Calculated properties

Y4SbTe3 (Cmmm); PBEsol; density of electronic states g(E) within roughly 0.2 eV on either side of the Fermi level: 0.467 states/eV per atom
VRbBr6 (F-43m), keeping the CsVBr6 lattice; GW (G0W0@r²SCAN); calculated band gap: 2.33 eV
GaSrBa2O (P4/mmm); BLYP; E_form: -1.27 eV/atom
Mn2CoGe (F-43m); mBEEF (remark: doubtful: the run may have ended in a false, metastable or unconverged electronic or spin state); density of electronic states g(E) within roughly 0.2 eV on either side of the Fermi level: 0.437 states/eV per atom; average v_F: 4.250 10⁵ m/s; spin polarization near E_F: -13.59 %; largest local spin magnetic moment μ_spin: 3.801 μB
Ir3SmB (Pm-3m), (001) in-plane biaxial strain of -1.5%; PET-OMat-S (machine-learned potential); strain energy: 9.483 meV atom⁻¹; mean in-plane stress σ_∥ (positive = tensile): -6.766 GPa
MnPd (P4/mmm); PBEsol+DMFT; largest long-lived d-shell local moment in the paramagnetic state: 3.848 μB; maximum instantaneous local moment of a d shell: 3.947 μB
SbSc3S4Te2 (Cm); PBEsol; E_form: -1.11 eV/atom
PbCaC2O6 (R-3); HSE06; calculated lowest direct band-gap energy E_dir: 5.809 eV; median energy of optical transitions: 9.510 eV
ScY2LaP4 (Imma), ordered Imma structure with 62% unlike-atom pairs; r2SCAN; atomic volume: 23.3 Å3/atom
elemental phosphorus (Pa-3); rev-vdW-DF2; atomic volume: 32.7 Å3/atom; vs experiment: P (Cmce): volume 19.03 Å³/atom (293 K, diffraction)
In5Ni (I4/mcm), (001) in-plane biaxial strain of -0.75%; r2SCAN; strain perpendicular to the (001) plane: 0.876 %
elemental selenium (Pnnm); B3LYP; calculated band gap: 2.22 eV; vs experiment: Se (hexagonal tellurium structure): band gap 1.8 eV (298 K)
Ga3Al2As4Sb (Cm); LAK (remark: doubtful: it includes the strain energy of another functional's geometry); E_form: -0.45 eV/atom
Co2TaB4 (Immm); HSE06; incompressibility: 326 GPa
Ir3YSi2 (P6/mmm); HSE06; incompressibility: 229 GPa
Ni6PdFe5 (Cmmm); EAM (force field) (remark: without LO-TO splitting); highest-frequency Γ mode without LO–TO splitting: 290 cm-1
LiGe2As3 (Imm2); r²SCAN+SOC; density of electronic states g(E) within roughly 0.2 eV on either side of the Fermi level: 0.049 states/eV per atom
Nb2Ru7 (C2/m); PET-OMat-S (machine-learned potential); E_form: 0.05 eV/atom
MgGaInO4 (R3m), (0001) in-plane biaxial strain of +1.6%, no out-of-plane cell relaxation; LDA (remark: doubtful); directional harmonic mean hole mass ⟨1/m_h*⟩⁻¹: 2.907 m_e
ordered Hf0.5Ti0.5Te2 (C2/m); r2SCAN; density of electronic states g(E) within roughly 0.2 eV on either side of the Fermi level: 0.319 states/eV per atom
Al9NiRu2Mo4 (P4mm); BEEF-vdW; atomic volume: 14.8 Å3/atom
TlCoRhTi (F-43m); PBEsol+DMFT; largest long-lived d-shell local moment in the paramagnetic state: 0.786 μB; maximum instantaneous local moment of a d shell: 1.566 μB; ratio of the quasiparticle effective mass to the band mass: 2.162
PdNi3PtLa (Imma); r2SCAN; density of electronic states g(E) within roughly 0.4 eV on either side of the Fermi level: 0.976 states/eV per atom
ordered MnSn0.5Ge0.5 (I4mm), (001) in-plane biaxial strain of +2%; HSE06; atomic volume: 15.1 Å3/atom
ZnPbTe2 (R-3m), P = 1.5 GPa; SevenNet-0 (machine-learned potential); atomic volume: 28.5 Å3/atom
Sn5C4O (Immm), +3% biaxial strain in the (001) plane, other dimensions held; MACE-MPA-0 (machine-learned potential); strain energy: 27.53 meV atom⁻¹; mean in-plane stress σ_∥ (positive = tensile): 9.773 GPa
Al5GaP5As (P3m1); MS2; calculated band gap: 1.63 eV
GaFeInF6 (C2); PET-OMat-S (machine-learned potential); incompressibility: 34 GPa
ordered Zr0.25Ti0.75O2 (Pm), -2.4% uniaxial strain parallel to [010]; rigid-ion Morse (force field); atomic volume: 11.9 Å3/atom
tantalum disulphide (R-3m), +2.4% uniaxial strain parallel to [11-20]; r²SCAN+D3(BJ); atomic volume: 19.8 Å3/atom; vs experiment: unstrained TaS2 (Fmm2): volume 35.06 Å³/atom (diffraction)
BiSb3As4Se4 (Cm); PET-MAD-S 1.6+D3(BJ) (machine-learned potential); E_form: -0.08 eV/atom
AgNiRhMo (P4mm); PBEsol; calculated band gap: 0.00 eV